## Al₂SeS (space group Pmn2₁, orthorhombic), uniaxially strained by -0.8% along [100]
HSE06@PBE results
theoretical bandgap energy: 2.46 eV

## PZT 50/50 (Pb₂ZrTiO₆) (space group R3m, rhombohedral), uniaxially strained by -3% along [0001], zero transverse strain
AM05 results
theoretical bandgap energy: 2.53 eV

## hafnium silicate (HfSiO₄) (space group Cmmm, orthorhombic), +2.4% biaxial strain in (001), no Poisson relaxation
DFT-HSE06 results
theoretical bandgap energy: 3.30 eV
observed: unstrained HfSiO4 (amorphous): band gap = 6.0 eV

## monoclinic ZrO2 (space group P21/c)
GW (G0W0 from PBEsol) results
theoretical bandgap energy: 5.20 eV
observed: band gap = 5.5 eV

## TiNb₂MoCo₈ (space group P4̄m2, tetragonal), under biaxial strain of +1% in the (100) plane
DFT-r2SCAN results
remark: doubtful
theoretical bandgap energy: 0.00 eV

## TiMoS₃ (space group P2₁/m, monoclinic), under biaxial strain of -0.75% in the (001) plane
GFN1-xTB (tight binding) results
remark: doubtful: it relaxed to a cell whose proportions differ from the given one's by over 8%
theoretical bandgap energy: 0.00 eV

## Mn₂SbCl (space group P6̄m2, hexagonal)
DFT (LDA) results
theoretical bandgap energy: 0.45 eV

## Mg₃SeTe₂ (space group Imm2, orthorhombic), uniaxially strained by +3% along [100]
DFT-PBEsol results
theoretical bandgap energy: 2.17 eV

## MnCo₇ (space group P4/mmm, tetragonal), under biaxial strain of +2% in the (001) plane
DFT-PBEsol results
theoretical bandgap energy: 0.00 eV

## scandium nitride (ScN) (space group P6₃/mmc, hexagonal)
DFT-HSE06 results
theoretical bandgap energy: 1.43 eV
observed: ScN (rock salt, Fm-3m): band gap = 1.2 eV (ARPES)

## Sc₂Ni₂SnTe (space group R3m, rhombohedral), at 6 gigapascals
GW (G0W0 from PBE) results
theoretical bandgap energy: 0.54 eV

## ScInO₃ (space group Cc, monoclinic), lattice parameters set to ScBiO₃ values
DFT (LDA) results
theoretical bandgap energy: 1.71 eV